Calculated properties

We ran optB86b-vdW on Li₂TaNbS₆ (space group R3) and found that its hole eff. mass (directional harmonic avg.) is 0.744 m0.
We ran PET-OMat-S (machine-learned potential) on CdMnSe2 (space group Cm) (+1.6% biaxial strain in the (010) plane) and found that its atomic volume is 28.2 Å^3/atom.
We ran PBE on LuTaO4 (space group P-4m2) and found that its formation energy from the elements is -3.11 eV/atom.
We ran LDA on Cd₄SeTe₃ (space group R3m) and found that its energy relative to the Cm phase is -1.96 meV atom⁻¹.
When Lu2O3 (space group R3m) is calculated with PBEsol, the lowest ω_opt(Γ) (< 0 if imaginary) is 75.90 cm⁻¹.
We ran PBE0@PBE on cubic RbPbBr3 (space group Pm-3m) and found that its computed energy gap is 2.94 eV.
We ran PBE on ZrTiO₄ (space group Cmmm) and found that its computed Eg^dir is 2.321 eV. Experimentally, ZrTiO4 (alloy, Pbcn) has a band gap of 3.65 eV (diffuse reflectance at room temperature).
When TaMoS₂Se₂ (space group P3m1) ((0001) biaxial strain, ε = +1.5%) is calculated with rev-vdW-DF2, the atomic volume is 20.6 Å^3/atom.
We ran PBE on fcc Ni and found that its cell parameter a is 3.518 Å, its density ρ is 8.955 g/cm^3 and its mean nearest-neighbour (NN) spacing is 2.487 Å. Experimentally, it has a = 3.524 Å (face-centered cubic, 300 K) and a density of 8.908 g/cm³ (298 K).
When GaAl₄BN₆ (space group P3m1) is calculated with WC, the computed energy gap is 3.64 eV.
We ran PBEsol on Pb₂ZrTiO₆ (space group Pmm2) ((001) biaxial strain, ε = +1.5%) (remark: doubtful: the cells may differ in a second way, such as a distortion that only some of them made, so their differences needn't come from the stated change) and found that its electron effective mass m* is 0.90 m0.
We ran PBE on zinc blende GaSb and found that its G_Hill is 28.22 GPa, its VRH Young's modulus is 69.97 GPa, its stiffness matrix element C11 is 71.66 GPa, its stiffness matrix element C12 is 31.34 GPa, its stiffness matrix element C44 is 35.36 GPa and its Vickers hardness (empirical model) is 4.262 GPa. In the lab, it shows a shear modulus of 34.2 GPa (isotropic average of measured elastic constants), a Young's modulus of 76 GPa (cubic, 298 K), a C11 of 88.34 GPa (single crystal, 300 K), a C12 of 40.4 GPa (ZnS type, single crystal, adiabatic), a C44 of 43.2 GPa (cubic) and a microindentation hardness of 4.48 GPa.
We ran PBE on InGaP₂ (space group P3m1) (remark: doubtful: it includes the strain energy of another functional's geometry) and found that its formation energy from the elements is -0.28 eV/atom.
We ran PBEsol on CdHgZn₃Te₅ (space group Cm) (+3% [001] uniaxial strain, lateral dimensions fixed) and found that its electron effective mass m* is 0.04 m0.
We ran LDA on rutile MoO2 (space group P42/mnm) and found that its density of states N(E) averaged over approximately EF ± 0.2 eV is 0.295 states/eV per atom.
We ran PET-OMat-S (machine-learned potential) on Cd₂SSe (space group P4̄m2) ((001) biaxial strain, ε = -3%) and found that its atomic volume is 27.4 Å^3/atom.